Computed values

Compound & Symmetry & System & Functional & Remark & Result & expt. \\
\hline
Zn3SeTe2 & P3m1 & - & Stillinger-Weber (force field) & - & shear modulus (VRH average) 28.28 GPa; VRH Young's modulus 74.71 GPa; elastic stiffness constant C$_{11}$ 114.6 GPa; elastic stiffness constant C$_{12}$ 54.22 GPa; elastic stiffness constant C$_{13}$ 45.33 GPa; elastic stiffness constant C$_{33}$ 107.5 GPa & - \\
LaFeNi$_4$ & P-6m2 & - & PBEsol & - & average DOS within approximately ±0.2 eV of the Fermi level 1.006 states/eV per atom; degree of spin polarisation around E$_F$ -55.88 %; maximum spin magnetic moment on a single atom 2.510 μB & LaFeNi4 (alloy, P6/mmm): ordered moment = 2.11 μB (for Fe, 20 K, neutron powder diffraction) \\
Ba$_2$TiZrO$_6$ & P4/mmm & uniaxial strain ε = -2% along [100] & PBEsol+U & - & theoretical minimum vertical band gap 2.487 eV & - \\
low kalsilite (KAlSiO$_4$) & - & ε$_{biax}$ = +1% in the (0001) plane & PBE & - & E(ε) − E(0) 1.057 meV/atom; average in-plane stress (σ$_{xx}$ + σ$_{yy}$)/2 (tensile > 0) 1.084 GPa & - \\
monoclinic HgZn3SeSTe2 & Cm & - & r2SCAN+SOC & - & atomic volume 26.2 Å³ per atom & - \\
VNb$_2$WC$_4$ & Pmm2 & using the TaNb$_2$WC$_4$ cell parameters & PBEsol & - & mean nearest-neighbour (NN) spacing 2.223 Å; average distance from the V site to its 6 nearest neighbors 2.201 Å & - \\
CsBa2AsBr2 & P-6m2 & -1.5% biaxial strain in the (0001) plane & PBE & without LO-TO splitting & maximum zone-center phonon frequency (no LO-TO splitting) 158 cm⁻¹ & - \\
Mn$_2$FeCo & P4/mmm & - & MEAM (force field) & - & atomic volume 11.7 Å³ per atom & - \\
CdBiSbTe4 & - & sheet & PBEsol & doubtful & m$_e$* 0.09 m_e & - \\
ZrSi2O6 & C222 & -1% uniaxial strain along [010] & HSE06@PBE & - & theoretical VBM–CBM gap 6.78 eV & - \\
Y3Sc4AlN8 & Pm & - & r2SCAN & doubtful: it includes the strain energy of another functional's geometry & formation energy per atom -1.93 eV atom⁻¹ & - \\
Cd$_3$S$_2$Se & P-3m1 & - & HSE06 & - & theoretical VBM–CBM gap 0.69 eV & - \\